Within SevenNet-0 (machine-learned potential), tetragonal Ba2ZrSnO6 (P4/mmm) is found to have a bulk modulus of 146 GPa. Within PET-OMAD-S (machine-learned potential), Pb4SSe3 (Imma) is found to have a bulk modulus of 49 GPa. Within DFT-PBE, ZrO2 (P42/nmc) is found to have a bulk modulus of 148 GPa. When ZrO2 (P21/c) is measured, the bulk modulus is 159 GPa (powder, 298 K, synchrotron X-ray diffraction under hydrostatic pressure). monoclinic In3Ga2AlP6 (Cm) was studied in GFN1-xTB (tight binding), where its bulk modulus equals 70 GPa.